copper, (110) slab, slab thickness = 6.2 Å / GGA-PBE / surface energy 1.95 J/m2 [experiment: Cu (Fm-3m): mean surface energy 1.67 J/m²]
1T-tin diselenide (No. 164), 2D slab, 2-layer / PBE+D3 / electron affinity 5.40 eV [experiment: SnSe2 (P-3m1): electron affinity 5.18 eV (n-type)]
europium sulfide (No. 225), (110) slab, slab thickness = 6.1 Å / r²SCAN / magnetic moment 3.50 μB/atom
ordered Ge0.2Si0.8 (No. 8), V_Ge^0 defect (site 2 of 2), 30-atom host supercell, Si-rich regime / PET-OMat-S (machine-learned potential) / formation energy 3.47 eV
As4 Fe1 Li4 Mn3 O16 (No. 6) / CHGNet 0.3.0 (machine-learned potential) (remark: not the ground state) / bulk modulus 57 GPa
ordered Sn0.5Si0.5O2 (No. 65), (010) slab, slab thickness = 12.9 Å / DFT-LDA / electron affinity 6.11 eV
iron chromium sulfide (No. 227), Fe_Cr^0 defect, 28-atom supercell, elemental reference states / SevenNet-l3i5 (machine-learned potential) / formation energy 0.73 eV
Hg1 Na2 O2 (No. 139), (110) slab, slab thickness = 7.4 Å / PBE0@PBE / electron affinity 2.26 eV
Si3SnGe2 (Cm) / r²SCAN (remark: doubtful: it includes the strain energy of another functional's geometry) / energy of mixing from SiGe and SiSn in the Cm structure 30.37 meV/atom
C1 N2 Ta2 V1 (No. 38) / MACE-MPA-0 (machine-learned potential) (remark: without LO-TO splitting) / highest zone-center phonon 591 cm-1
Co8 Fe1 S2 Se6 (No. 139) / GGA-PBEsol / volume 14.7 Å³/atom
C2 Nb1 Ti1 (No. 166) / GGA-PBEsol / lattice constant a 3.096 Å / lattice constant c 15.13 Å / density 6.538 g/cm³ / mean distance to the nearest neighbour 2.179 Å / shortest distance between two atoms 2.171 Å
GaAl5N6 (P31m) / GGA-PBE / volume 10.8 Å³/atom
ordered Hf0.5Ti0.5S2, 2D slab / TPSS / electron affinity 5.66 eV
BiSbTe3 (R-3m), sheet, 1 layer / r2SCAN+D4 / hole mass (harmonic mean over directions) 0.419 m_e
ordered Si0.5Ge2.5N4 (No. 82) / PET-OMat-S+D3(BJ) (machine-learned potential) / formation energy -0.34 eV/atom
HfTi2N3 (P-3m1), (10-10) surface, 5.4 Å film / PET-MAD-S 1.6 (machine-learned potential) / surface energy 2.92 J/m2
L12 trinickel aluminide, (111) slab, slab thickness = 4.1 Å / GGA-PBEsol / work function 4.96 eV
thorium titanate (No. 15) / r²SCAN / lattice constant a 10.82 Å / lattice constant b 8.594 Å / lattice constant c 5.199 Å [experiment: a = 10.799, b = 8.57, c = 5.192 Å (single crystal, single-crystal XRD, on the paper's own axes)]
wurtzite cadmium telluride, (11-20) slab, slab thickness = 11.7 Å / HSE06@PBE / calculated smallest direct gap 2.039 eV [experiment: CdTe (P63mc): band gap 1.47 eV (film, UV-Vis absorption)]
Hf1 N3 Ti1 Zr1 (No. 44) / GGA-PBEsol / lattice constant a 3.136 Å / lattice constant b 4.444 Å / lattice constant c 9.399 Å
ordered Hf0.5Ti0.5Ge0.5Si1.5 (No. 5), (100) slab, slab thickness = 6.5 Å / r²SCAN / density of states within about 0.2 eV of the Fermi level 0.516 states/eV per atom
Cl1 I1 Ni1 (No. 160), 2D slab, 1 monolayer / optB88-vdW (remark: doubtful) / ionization potential 4.96 eV
cubic barium fluoride (No. 225) / GGA-PBEsol / calculated widest gap near the Fermi level 6.555 eV / calculated gap between filled and empty levels 6.555 eV [experiment: band gap 11.0 eV (cubic fluorite)]
PbCdI4 (R-3m), Al substituting for Pb, 1 in 4 / PBE+D3(BJ) / lattice constant a 4.342 Å / lattice constant c 41.45 Å / mean distance from the doped site to its 6 nearest neighbours 2.963 Å / change in volume per atom -2.139 %
Al1 N1 W2 (No. 194), (10-10) slab, slab thickness = 12.3 Å / GGA-PBEsol / density of states within about 0.2 eV of the Fermi level 0.511 states/eV per atom
ScInN2 (P4/mmm) / PET-OMAD-S+D3(BJ) (machine-learned potential) / lowest optical phonon at the zone centre (negative if imaginary) 165.6 cm⁻¹
Ge1 O8 Ru2 Ti1 (No. 71) / SevenNet-0 (machine-learned potential) / transverse speed of sound in a polycrystal 3.415 km/s / elastic Debye temperature 520.4 K
C3 Ge1 Si4 (No. 115), N_C defect (site 2 of 2), substituted fraction x = 1/12 / GGA-PBEsol (remark: doubtful) / density of states within about 0.4 eV of the Fermi level 0.202 states/eV per atom
Mg2AsI (P3m1), Al substituting for Mg (3-fold site), under -0.75% of biaxial strain in the (0001) plane (on the ordered crystal's own axes), 1 in 18 / PET-MAD-S 1.6 (machine-learned potential) / substitution energy 0.30 eV
Al2 Mg1 (No. 227), Al_Mg^0 defect, 48-atom host supercell, Mg-rich regime / MACE-MPA-0 (machine-learned potential) / formation energy 0.60 eV
Li3PSe4 (I-42m), (100) surface, 14.9 Å film / GGA-PBE / surface energy 0.34 J/m2